Relaxed structures from a DFT study of Nb on Pb's site in PbZrO3 (Pbam)

They can include metastable forms and reference structures, such as a clean host or a free molecule. Learned potentials proposed many of the starting structures, and made any amorphous part.

A periodic cell (NbO48Pb15Zr16, charge +2, atomic moments summing to 0.8 μB), relaxed in r2SCAN with forces of up to 0.48 eV/Å left:
80
Lattice="-5.9157 0 8.2202 5.9157 0 8.2202 0 11.8259 0" pbc="T T T"
O -0.261 9.094 1.893
Zr 1.459 4.462 2.067
Zr -1.429 7.392 2.059
Zr 1.51 10.42 2.103
O 0.155 2.802 2.242
O 0.005 5.908 2.261
O 0.162 0.276 2.668
O -1.493 1.775 4.11
Nb 0.535 1.939 4.108
O 1.702 3.627 4.11
Pb -1.836 4.536 4.117
Pb 1.74 7.461 4.136
O -1.68 7.713 4.118
O 1.338 9.962 4.118
Pb -1.128 10.335 4.152
O 0.164 0.271 5.546
O 2.924 5.84 5.701
O -2.96 5.879 5.835
O 0.14 2.811 5.957
O 0.015 5.917 5.965
Zr 1.518 10.435 6.136
O -2.907 11.732 6.14
Zr -1.597 1.43 6.232
Zr 4.376 1.482 6.172
Zr 1.457 4.445 6.174
Zr -1.43 7.386 6.18
Zr -4.421 10.337 6.179
O 3.073 11.733 6.169
O -0.288 9.116 6.308
O -3.205 8.681 6.407
O 2.697 8.73 6.394
O -2.815 3.035 6.454
O 3.142 3.076 6.49
O -1.103 1.184 8.199
Pb -4.66 1.432 8.186
Pb -1.779 4.382 8.205
O 1.704 4.732 8.196
O -1.813 7.048 8.237
O 4.1 7.046 8.214
Pb -4.198 7.473 8.231
Pb 1.719 7.474 8.23
Pb 4.617 10.276 8.161
O -4.807 10.726 8.249
O 1.104 10.71 8.195
O 4.813 1.174 8.258
Pb 4.134 4.39 8.251
O -4.202 4.738 8.26
Pb -1.304 10.284 8.302
Pb 1.267 1.408 8.359
O 3.1 3.041 9.995
O -2.774 3.077 9.955
O -3.201 8.742 10.046
O 2.735 8.7 10.028
O -0.203 8.965 10.033
O 0.204 2.778 10.112
Zr 4.304 1.425 10.228
Zr -1.551 1.474 10.287
Zr 1.394 4.452 10.289
Zr -1.467 7.378 10.305
Zr 1.481 10.311 10.283
O -2.87 11.752 10.269
O 2.933 11.787 10.271
O -0.081 5.862 10.451
O 0.017 0 10.615
O 2.949 5.884 10.615
O -2.989 5.847 10.753
Pb 1.127 1.504 12.335
O -1.349 1.778 12.338
O 1.593 4.085 12.34
Pb -1.68 4.468 12.341
O -1.669 7.775 12.338
O 1.329 9.987 12.337
Pb 1.793 7.399 12.356
Pb -1.186 10.415 12.358
O 0.021 11.821 14.035
O -0.067 5.87 14.223
Zr 1.395 4.435 14.393
Zr -1.464 7.372 14.371
O 0.193 2.785 14.588
O -0.216 8.977 14.63

A periodic cell (NbO48Pb15Zr16, charge +2, atomic moments summing to 0.8 μB), relaxed in r2SCAN with forces of up to 0.20 eV/Å left:
80
Lattice="-5.9157 0 8.2202 5.9157 0 8.2202 0 11.8259 0" pbc="T T T"
O 0.153 2.794 1.938
O -0.265 9.124 1.955
Zr 1.446 4.44 2.061
Zr -1.411 7.404 2.051
O 0.015 5.925 2.321
O 0.221 0.273 2.675
Nb 0.611 1.712 4.004
O -1.339 1.964 4.132
Pb -1.758 4.664 4.129
O -1.67 7.745 4.134
O 1.343 9.973 4.135
Pb -1.177 10.22 4.105
O 1.386 3.53 4.16
Pb 1.745 7.429 4.152
O 0.324 0.402 5.551
O 2.975 5.811 5.731
O -2.907 5.867 5.882
O 0.051 5.978 5.944
Zr 1.57 10.425 6.14
O -2.795 11.725 6.072
O 3.163 11.683 6.087
Zr 4.38 1.503 6.167
Zr 1.425 4.442 6.208
Zr -1.412 7.417 6.213
Zr -4.354 10.392 6.203
Zr -1.551 1.504 6.259
O -0.277 9.155 6.312
O -3.193 8.683 6.397
O 2.713 8.717 6.396
O -2.885 2.986 6.525
O 3.05 3.015 6.534
O 0.032 2.967 6.576
O -1.17 1.036 8.23
Pb -4.673 1.581 8.235
Pb 1.223 1.604 8.236
Pb -1.71 4.368 8.241
Pb 4.152 4.426 8.199
O 1.739 4.849 8.22
O 4.13 7.083 8.23
Pb -4.183 7.471 8.209
Pb 4.665 10.343 8.168
O 1.154 10.661 8.202
O 4.753 1.092 8.254
O -4.246 4.79 8.278
O -1.777 7.104 8.257
Pb 1.718 7.499 8.257
Pb -1.252 10.325 8.289
O -4.75 10.676 8.275
O 0.116 2.896 9.971
O -2.837 3.02 9.96
O 3.034 3.022 9.96
O -3.202 8.703 10.088
O 2.727 8.686 10.096
O -0.193 9.011 10.123
Zr 4.302 1.501 10.199
Zr -1.53 1.484 10.311
Zr 1.414 4.479 10.307
Zr -1.448 7.42 10.317
Zr -4.348 10.388 10.332
Zr 1.539 10.385 10.275
O -2.832 11.738 10.448
O 3.09 11.725 10.42
O -0.057 5.906 10.512
O 2.995 5.882 10.636
O 0.098 0.064 10.662
O -2.965 5.811 10.782
Pb 1.779 7.527 12.341
Pb 1.171 1.474 12.365
O -1.297 1.825 12.351
O 1.565 4.094 12.351
Pb -1.537 4.606 12.353
O -1.665 7.757 12.356
O 1.409 10.021 12.354
Pb -1.143 10.39 12.375
O 0.116 0.073 14.052
O -0.045 5.912 14.208
Zr 1.419 4.468 14.404
Zr -1.445 7.421 14.388
O -0.203 9.031 14.589
O 0.117 2.88 14.689

A periodic cell (NbO48Pb15Zr16, charge -5), relaxed in r2SCAN with forces of up to 0.47 eV/Å left:
80
Lattice="-5.9157 0 8.2202 5.9157 0 8.2202 0 11.8259 0" pbc="T T T"
O -0.14 8.953 1.847
Zr -1.462 1.459 2.065
Zr -1.423 7.338 2.091
O -0.003 5.943 2.16
O -0.069 3.031 2.313
Nb 1.512 1.506 2.369
O -0.06 11.792 2.53
Pb -1.742 4.18 4.041
Pb 1.752 7.147 4.002
O 1.529 4.567 4.14
O -1.631 7.723 4.119
O 1.356 9.931 4.137
O -1.736 1.727 4.161
Pb -1.191 10.396 4.213
O -2.991 5.965 5.813
O 0.007 -0.001 5.897
O -2.619 11.438 5.908
O 3.042 11.82 6.035
O 3.103 3.133 6.124
Zr 1.38 4.376 6.129
O 2.797 6.089 6.093
Zr 1.554 10.453 6.084
Zr -1.563 1.431 6.169
Zr -1.464 7.389 6.162
Zr -4.376 10.451 6.179
O -2.648 3.288 6.253
O -0.16 5.8 6.293
O -3.205 8.655 6.289
O 0.071 2.846 6.409
O -0.16 8.98 6.41
O 2.886 8.905 6.579
Pb -4.207 1.301 8.005
Pb -1.632 4.576 8.016
Pb 1.844 7.414 8.127
Pb 1.261 1.49 8.162
O 4.23 1.655 8.225
Pb 4.141 4.108 8.204
O 1.754 4.512 8.221
O -4.109 4.77 8.206
O -1.791 7.1 8.211
O 4.278 7.229 8.223
Pb 4.583 10.011 8.219
O -4.547 10.165 8.211
Pb -1.133 10.312 8.166
O 1.187 10.724 8.217
O -1.074 1.095 8.254
Pb -4.234 7.673 8.311
O 2.917 8.896 9.881
O -0.077 8.917 10.022
O 0.22 2.755 10.13
O -3.037 8.814 10.089
Zr -4.459 4.413 10.208
Zr -1.562 1.419 10.261
O 3.101 3.149 10.26
Zr 1.414 4.5 10.278
O -0.118 5.826 10.309
Zr -1.442 7.394 10.278
Zr 1.534 10.344 10.301
Zr -4.388 10.437 10.299
O 2.851 0.09 10.378
O -3.041 6.019 10.526
O 2.846 6.029 10.499
O -2.826 3.109 10.587
O -0.061 11.741 10.675
O -2.865 11.756 10.961
Pb 1.246 1.565 12.055
O 1.549 4.136 12.329
O -1.679 7.635 12.335
O 1.456 9.988 12.332
Pb -1.282 10.423 12.344
O -1.202 1.86 12.351
Pb -1.743 4.204 12.398
Pb 1.761 7.41 12.541
O -0.066 11.746 13.974
O 0.085 6.014 14.229
Zr -1.422 1.453 14.39
Zr 1.437 4.444 14.409
Zr -1.419 7.345 14.356
O -0.04 3.081 14.548
O -0.182 8.978 14.544

A periodic cell (NbO48Pb15Zr16, charge -5), relaxed in r2SCAN with forces of up to 0.11 eV/Å left:
80
Lattice="-5.9157 0 8.2202 5.9157 0 8.2202 0 11.8259 0" pbc="T T T"
O -0.132 8.867 1.81
Zr 1.325 4.363 1.865
O -0.136 11.62 1.961
Zr -1.401 7.225 2.094
O 0.377 6.227 2.307
O 0.223 2.617 2.616
O 1.615 4.181 4.03
Pb 1.757 7.329 3.959
O -1.415 1.2 4.142
Pb -1.448 4.553 4.101
O -1.703 7.799 4.072
O 1.254 10.119 4.11
Pb -1.282 10.412 4.184
Nb 0.54 2.293 4.617
O 2.979 5.884 5.745
O 2.421 2.514 5.819
O -2.807 5.824 5.805
O 0.415 0.453 5.868
O 0.018 5.966 5.871
Zr 1.567 10.419 6.129
O 3.233 11.619 6.057
Zr -1.546 1.527 6.229
Zr 4.238 1.603 6.151
Zr -4.415 4.505 6.202
Zr 1.445 4.5 6.199
Zr -1.433 7.436 6.157
Zr -4.343 10.41 6.228
O -2.565 11.447 6.156
O -3.214 8.579 6.274
O 2.813 8.796 6.322
O -0.309 9.202 6.252
O -2.99 2.92 6.538
O -0.01 2.963 6.666
Pb 1.23 1.49 8.146
Pb -4.665 1.831 8.119
O 4.59 1.453 8.193
O 1.527 4.723 8.238
O -3.91 5.085 8.212
O 4.245 7.12 8.224
O -1.628 7.178 8.202
O -4.44 10.217 8.228
Pb -1.29 10.38 8.222
O 1.135 10.67 8.167
O -1.135 0.976 8.26
Pb 4.585 4.196 8.25
Pb -1.611 4.591 8.345
Pb -4.31 7.573 8.333
Pb 1.78 7.429 8.451
Pb 4.607 10.236 8.52
O -2.8 3.056 9.928
O 2.98 8.949 9.864
O 0.097 8.775 10.077
O 2.941 0.001 10.227
O 0.18 2.781 10.152
O 3.182 3.097 10.17
O -3.119 8.662 10.22
Zr -1.56 1.434 10.27
Zr 4.402 1.424 10.303
Zr 1.494 4.439 10.276
Zr -1.378 7.397 10.311
Zr -4.395 10.404 10.308
Zr 1.496 10.388 10.305
O -0.163 5.731 10.362
O 2.614 6.258 10.356
O -2.942 11.776 10.393
O -2.894 5.844 10.623
O -0.048 11.724 10.611
Pb -1.861 4.522 12.207
O -1.339 1.669 12.297
O -1.473 7.607 12.334
O 1.598 10.006 12.331
Pb 1.073 1.681 12.367
O 1.623 4.213 12.353
Pb 1.743 7.482 12.5
Pb -1.224 10.442 12.637
O 0.093 11.823 14.024
O 0.138 2.811 14.287
O 0.051 5.936 14.392
Zr -1.462 7.387 14.405
O -0.153 8.997 14.437

A periodic cell (NbO48Pb15Zr16, charge -5), relaxed in r2SCAN with forces of up to 0.13 eV/Å left:
80
Lattice="-5.9157 0 8.2202 5.9157 0 8.2202 0 11.8259 0" pbc="T T T"
O -0.048 8.88 1.782
Zr -1.441 1.479 2.033
O 0.033 2.912 1.982
Zr 1.418 4.359 2.047
Zr -1.382 7.373 2.043
O -0.246 11.606 2.145
O -0.001 5.9 2.293
Nb 2.666 0.224 4.112
O -1.783 1.485 4.108
O 1.708 4.3 4.11
Pb -1.799 4.457 4.122
Pb 1.795 7.1 4.106
O -1.628 7.786 4.109
O 1.194 10.305 4.111
Pb -1.26 10.468 4.108
O -2.975 5.942 5.71
O -0.008 5.894 5.923
O 2.905 5.986 5.893
Zr 4.378 1.431 6.102
O -0.256 11.6 6.074
Zr -1.434 1.477 6.19
O 0.04 2.913 6.236
Zr 1.421 4.363 6.174
Zr -1.386 7.373 6.174
Zr 1.602 10.357 6.156
O -3.05 0.089 6.336
O 2.557 0.374 6.308
O -2.857 3.054 6.392
O 3.138 3.188 6.441
O -3.034 8.829 6.449
O -0.048 8.877 6.441
O 2.856 8.787 6.544
Pb -1.228 10.406 7.949
Pb -4.505 1.249 8.003
O -1.286 1.292 8.249
O 4.639 1.287 8.189
Pb -1.773 4.279 8.242
Pb 4.141 4.29 8.204
O -4.229 4.745 8.197
O 1.696 4.756 8.243
O -1.701 6.986 8.194
O 4.209 6.988 8.244
Pb -4.191 7.518 8.201
Pb 1.727 7.515 8.238
O -4.712 10.685 8.19
O 1.194 10.678 8.249
Pb 1.416 1.25 8.451
Pb 4.673 10.428 8.506
O -3.06 8.784 9.897
O 0.018 8.825 9.9
O 3.05 3.043 10.03
O -2.789 3.18 9.997
O 2.868 8.815 10.001
O 2.894 0.05 10.071
O -3.342 0.369 10.138
O -0.021 3.009 10.249
Zr -1.531 1.432 10.338
Zr 1.369 4.414 10.28
Zr -1.418 7.404 10.264
Zr -4.31 10.357 10.287
O 0.209 0.255 10.426
Zr 1.41 10.326 10.364
O -3.004 5.979 10.544
O 0.034 5.96 10.487
O 2.951 5.936 10.729
O -1.912 2.01 12.328
O 1.725 4.042 12.328
Pb -1.775 4.366 12.328
Pb 1.853 7.316 12.316
O -1.679 7.621 12.327
Pb -1.228 10.41 12.346
O 2.037 10.438 12.333
Pb 1.622 1.383 12.383
O 0.197 0.243 14.233
O 0.01 5.942 14.177
Zr 1.405 10.316 14.304
O 0.003 2.982 14.386
Zr 1.365 4.419 14.382
Zr -1.421 7.41 14.391
O 0.04 8.798 14.777

A periodic cell (NbO48Pb15Zr16, charge -4, atomic moments summing to 0.8 μB), relaxed in r2SCAN with forces of up to 0.16 eV/Å left:
80
Lattice="-5.9157 0 8.2202 5.9157 0 8.2202 0 11.8259 0" pbc="T T T"
O 0.067 2.962 1.68
O -0.069 8.914 1.712
O 0.315 0.232 1.923
Zr -1.383 7.374 2.032
Zr -1.454 1.387 2.092
Zr 1.417 4.368 2.059
O 0.025 5.899 2.234
Pb -1.741 4.424 4.042
Nb 0.252 0.147 4.084
O -1.224 1.84 4.122
O 1.651 4.123 4.106
Pb 1.831 7.258 4.131
O -1.526 7.693 4.1
O 1.708 10.224 4.08
Pb -1.794 10.33 4.162
O 2.993 5.918 5.732
O -2.878 5.867 5.765
O 0.106 5.98 5.987
O -2.979 0.102 6.086
Zr -4.307 10.342 6.07
Zr 1.441 10.34 6.143
O 0.296 0.291 6.234
Zr 4.353 1.394 6.158
Zr -1.44 1.487 6.168
Zr 1.423 4.372 6.163
Zr -1.374 7.373 6.168
O 3.076 11.67 6.239
O 3.109 3.053 6.346
O -2.795 3.082 6.429
O -3.178 8.612 6.434
O -0.015 3.07 6.494
O 2.817 8.706 6.453
O -0.042 8.872 6.62
Pb 4.726 10.276 8.054
O -4.649 10.582 8.091
O 4.683 1.283 8.177
Pb -4.7 1.38 8.208
Pb -1.697 4.277 8.167
O 1.793 4.732 8.224
O -4.134 4.767 8.22
O -1.714 6.965 8.215
O 4.228 7.001 8.209
Pb -4.164 7.447 8.249
Pb 1.726 7.489 8.174
O -1.19 1.277 8.265
Pb 1.308 1.304 8.262
Pb 4.249 4.201 8.273
O 1.24 10.658 8.32
Pb -1.199 10.295 8.393
O -3.04 8.727 9.931
O 2.809 8.707 9.983
O -0.138 8.955 9.995
O -2.785 3.071 10.082
O 3.208 3.138 10.103
O 2.75 0.252 10.202
O 0.201 2.811 10.202
Zr 1.46 4.409 10.247
Zr -4.401 10.325 10.241
O -2.825 11.689 10.174
Zr -1.554 1.407 10.265
Zr -1.397 7.341 10.263
Zr 1.602 10.355 10.364
O 0.052 5.905 10.469
O -0.008 11.802 10.607
O -2.951 5.931 10.685
O 2.991 5.908 10.678
Pb 1.104 1.555 12.288
O -1.364 1.752 12.328
O 1.695 4.082 12.332
Pb -1.842 4.32 12.324
O -1.602 7.782 12.318
O 1.003 9.912 12.324
Pb 1.815 7.25 12.367
Pb -1.287 10.306 12.353
O 0.032 0.005 14.085
O 0.103 5.966 14.173
Zr 1.456 4.401 14.399
Zr -1.403 7.34 14.392
O 0.132 2.873 14.51
O -0.2 8.997 14.612

A periodic cell (NbO48Pb15Zr16, charge +3), relaxed in HSE06 with forces of up to 0.18 eV/Å left:
80
Lattice="-5.9157 0 8.2202 5.9157 0 8.2202 0 11.8259 0" pbc="T T T"
O -0.128 8.992 1.883
O 0.322 2.595 1.956
Zr -1.409 7.351 2.029
Zr 1.433 10.31 2.113
O -0.085 5.771 2.281
O -0.073 0.058 2.521
Nb 0.904 1.47 3.676
O -1.17 1.895 4.024
Pb -1.788 4.503 3.99
O 1.449 3.317 4.139
O -1.644 7.724 4.096
O 1.328 9.963 4.129
Pb 1.772 7.338 4.191
Pb -1.219 10.137 4.187
O 0.579 0.551 5.326
O 2.965 5.798 5.708
O -2.929 5.899 5.854
O 0.076 5.919 5.913
O -2.661 11.694 5.987
Zr 4.381 1.486 6.146
Zr -1.474 1.569 6.121
Zr 1.643 10.375 6.111
O 3.248 11.603 6.138
Zr 1.445 4.347 6.166
Zr -1.365 7.337 6.166
Zr -4.265 10.444 6.172
O -2.837 2.981 6.305
O -3.171 8.694 6.329
O -0.278 9.14 6.266
O 2.752 8.715 6.384
O 3.067 2.987 6.492
O 0.001 2.996 6.668
Pb -4.712 1.547 8.104
Pb 4.712 10.324 8.076
O 1.123 10.674 8.124
O -1.262 1.109 8.205
O 4.764 1.205 8.222
Pb -1.689 4.357 8.168
Pb 4.124 4.381 8.165
O -4.26 4.639 8.241
O 1.745 4.734 8.188
O -1.767 7.118 8.214
O 4.162 7.062 8.205
Pb -4.104 7.549 8.161
Pb -1.197 10.299 8.248
Pb 1.159 1.547 8.277
Pb 1.78 7.498 8.284
O -4.62 10.675 8.255
O -2.676 3.184 10.023
O 2.833 8.806 9.989
O -0.085 8.869 10.026
O 0.17 2.786 10.075
O 3.152 3.144 10.073
O -3.081 8.862 10.051
Zr 4.253 1.443 10.194
Zr -4.458 4.405 10.223
O 2.821 0.074 10.32
Zr -1.55 1.515 10.306
Zr 1.404 4.492 10.256
Zr -1.444 7.426 10.289
Zr 1.491 10.355 10.253
O -0.161 5.799 10.424
O -0.198 11.704 10.51
O 2.896 5.968 10.585
O -3.07 5.862 10.761
O -3.496 0.575 10.972
Pb -1.585 4.569 12.22
Pb 1.121 1.588 12.338
O -1.233 1.781 12.335
O 1.548 4.118 12.302
O -1.625 7.703 12.332
O 1.382 10.076 12.322
Pb 1.828 7.45 12.42
Pb -1.064 10.338 12.473
O 0.154 0.059 14.126
O 0.008 5.928 14.191
Zr 1.429 4.468 14.362
Zr -1.412 7.364 14.367
O 0.157 2.854 14.571
O -0.189 9.022 14.56

A periodic cell (NbO48Pb15Zr16, charge +2, net moment 1 μB), relaxed in HSE06 with forces of up to 0.13 eV/Å left:
80
Lattice="-5.9157 0 8.2202 5.9157 0 8.2202 0 11.8259 0" pbc="T T T"
O 0.145 2.8 1.934
O -0.25 9.101 1.928
Zr -1.399 7.387 2.031
Zr 1.424 4.42 2.062
O 0.025 5.921 2.259
O 0.257 0.294 2.712
Nb 0.554 1.748 4.108
O -1.403 1.944 4.107
O 1.417 3.565 4.106
Pb -1.828 4.649 4.106
Pb 1.788 7.423 4.107
O -1.664 7.692 4.107
O 1.377 9.955 4.107
Pb -1.113 10.236 4.109
O 0.253 0.291 5.503
O 2.952 5.8 5.696
O -2.932 5.872 5.857
O 0.024 5.92 5.953
Zr 1.588 10.399 6.117
O -2.822 11.721 6.059
O 3.111 11.716 6.072
Zr -1.594 1.482 6.235
Zr 4.388 1.474 6.15
Zr 1.425 4.42 6.152
Zr -1.398 7.386 6.184
Zr -4.352 10.377 6.175
O 0.145 2.798 6.276
O -0.251 9.101 6.285
O -3.176 8.687 6.369
O 2.736 8.71 6.37
O -2.856 3.002 6.477
O 3.105 3.018 6.471
O -1.141 1.112 8.193
O 4.775 1.109 8.243
Pb -4.705 1.58 8.221
Pb 1.212 1.581 8.212
Pb -1.819 4.378 8.243
Pb 4.097 4.378 8.187
O 1.703 4.729 8.179
O -1.775 7.099 8.231
O 4.142 7.101 8.204
Pb -4.14 7.492 8.202
Pb 1.776 7.492 8.235
Pb 4.716 10.287 8.155
O 1.167 10.648 8.179
O -4.209 4.733 8.255
Pb -1.199 10.29 8.283
O -4.748 10.645 8.254
O 0.149 2.848 10.011
O -2.809 3.021 9.964
O 3.06 3.003 9.956
O -3.179 8.711 10.067
O 2.743 8.691 10.06
O -0.181 8.986 10.089
Zr 4.322 1.483 10.199
Zr -1.528 1.474 10.285
Zr 1.401 4.457 10.275
Zr -1.431 7.397 10.29
Zr -4.327 10.399 10.318
Zr 1.564 10.377 10.26
O -2.802 11.715 10.362
O 3.091 11.724 10.375
O -0.065 5.875 10.46
O 0.092 0.026 10.621
O 2.982 5.875 10.576
O -2.966 5.803 10.739
Pb 1.131 1.473 12.325
O -1.295 1.774 12.328
O 1.587 4.119 12.327
Pb -1.591 4.595 12.325
Pb 1.82 7.51 12.332
O -1.655 7.71 12.327
O 1.399 10.018 12.327
Pb -1.099 10.389 12.327
O 0.093 0.026 14.032
O -0.061 5.879 14.196
Zr 1.401 4.456 14.377
Zr -1.432 7.396 14.364
O 0.147 2.85 14.65
O -0.183 8.987 14.564

A periodic cell (NbO48Pb15Zr16, charge +1, net moment 2 μB), relaxed in HSE06 with forces of up to 0.19 eV/Å left:
80
Lattice="-5.9157 0 8.2202 5.9157 0 8.2202 0 11.8259 0" pbc="T T T"
O -0.241 9.084 1.91
Zr -1.399 7.39 2.047
O 0.179 2.799 2.068
Zr 1.436 4.449 2.074
O 0.033 5.928 2.237
O 0.168 0.206 2.632
O -1.521 1.766 4.107
Nb 0.565 1.865 4.106
O 1.613 3.745 4.106
Pb -1.853 4.542 4.105
Pb 1.808 7.495 4.108
O -1.665 7.682 4.107
O 1.388 9.963 4.107
Pb -1.089 10.351 4.107
O 0.168 0.206 5.583
O 2.979 5.824 5.731
O -2.919 5.854 5.846
O 0.035 5.93 5.975
O 0.176 2.801 6.143
Zr 1.437 4.449 6.138
Zr 1.556 10.437 6.12
O -2.861 11.719 6.116
O 3.101 11.727 6.13
Zr -1.573 1.448 6.197
Zr 4.387 1.476 6.154
Zr -1.398 7.389 6.168
Zr -4.372 10.358 6.175
O -0.242 9.085 6.305
O -3.189 8.678 6.372
O 2.722 8.714 6.361
O -2.828 3.014 6.462
O 3.126 3.035 6.48
O 4.805 1.149 8.238
O -1.111 1.152 8.198
Pb -4.699 1.542 8.211
Pb 1.218 1.54 8.222
Pb -1.824 4.351 8.21
Pb 4.092 4.351 8.219
O -4.189 4.72 8.247
O 1.724 4.718 8.187
O -1.783 7.111 8.227
O 4.134 7.113 8.207
Pb -4.142 7.5 8.228
Pb 1.773 7.5 8.209
Pb 4.696 10.283 8.169
O -4.763 10.659 8.246
O 1.152 10.662 8.187
Pb -1.218 10.285 8.267
O 0.183 2.823 10.048
O -2.786 3.039 9.956
O 3.092 3.018 9.972
O -3.191 8.716 10.075
O 2.73 8.683 10.059
O -0.196 8.997 10.078
Zr 4.342 1.448 10.237
Zr -1.529 1.476 10.28
Zr 1.401 4.459 10.272
Zr -1.429 7.389 10.285
Zr -4.36 10.436 10.314
Zr 1.544 10.358 10.259
O -2.817 11.728 10.304
O 3.051 11.723 10.319
O -0.034 5.897 10.44
O 0.074 0.019 10.623
O 2.994 5.858 10.588
O -2.94 5.826 10.704
Pb 1.127 1.491 12.324
O -1.312 1.764 12.327
O 1.612 4.107 12.327
Pb -1.706 4.523 12.325
Pb 1.843 7.476 12.332
O -1.647 7.726 12.327
O 1.376 10.011 12.327
Pb -1.107 10.379 12.329
O 0.076 0.02 14.031
O -0.029 5.902 14.215
Zr 1.401 4.459 14.381
Zr -1.429 7.388 14.37
O 0.179 2.827 14.612
O -0.199 8.999 14.574

A periodic cell (NbO48Pb15Zr16, net moment 1 μB), relaxed in HSE06 with forces of up to 0.13 eV/Å left:
80
Lattice="-5.9157 0 8.2202 5.9157 0 8.2202 0 11.8259 0" pbc="T T T"
O 0.177 2.803 1.923
O -0.241 9.085 1.924
Zr -1.394 7.399 2.05
Zr 1.437 4.427 2.081
O 0.022 5.917 2.223
O 0.186 0.194 2.635
O -1.739 1.54 4.107
Nb 0.406 1.895 4.106
O 1.48 3.764 4.106
Pb -1.867 4.56 4.107
Pb 1.807 7.478 4.107
O -1.67 7.693 4.107
O 1.41 9.961 4.107
Pb -1.13 10.415 4.111
O 0.185 0.194 5.581
O 2.973 5.82 5.717
O -2.928 5.872 5.819
O 0.023 5.917 5.99
Zr 1.437 4.426 6.132
Zr 1.559 10.432 6.111
O 3.123 11.708 6.122
Zr -1.532 1.478 6.151
Zr 4.393 1.471 6.155
Zr -1.393 7.399 6.165
Zr -4.35 10.372 6.189
O -2.807 11.655 6.216
O 0.174 2.804 6.288
O -0.244 9.087 6.288
O -2.807 3.051 6.427
O -3.185 8.668 6.384
O 2.724 8.7 6.366
O 3.129 3.033 6.468
O -1.1 1.107 8.218
O 4.816 1.105 8.217
Pb -4.706 1.539 8.21
Pb 1.212 1.539 8.224
Pb -1.815 4.358 8.209
Pb 4.1 4.358 8.222
O -4.172 4.748 8.237
O 1.741 4.746 8.196
O -1.778 7.097 8.225
O 4.138 7.097 8.21
Pb -4.142 7.497 8.228
Pb 1.775 7.496 8.209
Pb -1.243 10.358 8.237
Pb 4.674 10.353 8.198
O 1.144 10.645 8.173
O -4.769 10.642 8.259
O 0.179 2.837 10.035
O -2.784 3.036 9.967
O 3.11 3.052 10.005
O 2.735 8.674 10.046
O -3.19 8.701 10.071
O -0.186 8.992 10.12
Zr 1.566 10.373 10.245
O 3.101 11.664 10.217
Zr -1.524 1.471 10.279
Zr 4.384 1.479 10.283
Zr 1.407 4.462 10.267
Zr -1.427 7.406 10.277
Zr -4.358 10.432 10.324
O -2.794 11.708 10.312
O -0.047 5.889 10.452
O 0.102 0.029 10.624
O 2.985 5.875 10.614
O -2.946 5.823 10.718
Pb 1.149 1.5 12.324
O -1.297 1.764 12.327
O 1.593 4.109 12.327
Pb -1.655 4.579 12.324
Pb 1.841 7.49 12.332
O -1.666 7.716 12.328
O 1.437 10.049 12.327
Pb -1.068 10.376 12.326
O 0.105 0.03 14.031
O -0.043 5.894 14.203
Zr 1.407 4.461 14.386
Zr -1.428 7.404 14.378
O -0.189 8.993 14.535
O 0.176 2.84 14.625

A periodic cell (NbO48Pb15Zr16, charge -1), relaxed in HSE06:
80
Lattice="-5.9157 0 8.2202 5.9157 0 8.2202 0 11.8259 0" pbc="T T T"
O 0.294 2.715 1.923
O -0.193 9.02 1.889
Zr 1.454 4.441 2.068
Zr -1.408 7.401 2.077
O -0.105 5.792 2.257
O 0.129 0.163 2.643
O -1.751 1.302 4.112
Nb 0.341 1.995 4.088
O 1.517 3.764 4.101
Pb -1.565 4.311 4.086
Pb 1.832 7.474 4.13
O -1.759 7.663 4.106
O 1.484 9.974 4.107
Pb -1.189 10.633 4.114
O 0.13 0.164 5.583
O 2.891 5.888 5.753
O -0.085 5.809 5.949
O -3.183 6.123 6.038
Zr 1.458 4.431 6.138
Zr -1.406 7.391 6.133
Zr 1.566 10.416 6.11
O 3.078 11.765 6.137
Zr -1.543 1.52 6.159
Zr 4.401 1.479 6.167
Zr -4.352 10.387 6.19
O 0.259 2.73 6.265
O -2.747 3.159 6.263
O -0.203 9.025 6.325
O -2.868 11.731 6.264
O 3.203 3.107 6.402
O 2.779 8.753 6.396
O -3.078 8.813 6.503
Pb 4.158 4.442 8.149
Pb -4.121 7.445 8.077
O -1.1 1.177 8.214
O 4.819 1.156 8.224
Pb -4.695 1.513 8.216
Pb 1.225 1.514 8.202
O 1.722 4.642 8.175
O -1.748 7.048 8.218
O 4.164 7.059 8.218
Pb -1.247 10.305 8.182
Pb 4.672 10.318 8.239
O 1.117 10.71 8.169
Pb -1.759 4.444 8.252
O -4.171 4.648 8.259
O -4.802 10.707 8.262
Pb 1.793 7.456 8.353
O 2.845 8.825 9.933
O -3.12 8.767 10.024
O 0.251 2.775 10.061
O -2.674 3.143 10.061
O -0.119 8.924 10.075
O 3.188 3.18 10.173
Zr 1.562 10.389 10.242
O 3.014 11.766 10.182
Zr -1.521 1.472 10.264
Zr 4.384 1.527 10.28
Zr 1.421 4.475 10.28
Zr -1.454 7.415 10.268
Zr -4.352 10.409 10.323
O -2.856 11.78 10.294
O -0.19 5.781 10.353
O 2.716 6.134 10.395
O 0.035 0 10.657
O -3.038 5.901 10.696
Pb 1.125 1.549 12.294
O -1.274 1.817 12.327
O 1.321 4.238 12.326
Pb -1.619 4.477 12.275
Pb 1.829 7.338 12.331
O -1.667 7.699 12.329
O 1.44 10.064 12.328
Pb -1.054 10.393 12.342
O 0.05 0.009 14.003
O -0.159 5.811 14.323
Zr 1.417 4.469 14.364
Zr -1.448 7.406 14.388
O 0.216 2.806 14.629
O -0.133 8.943 14.572
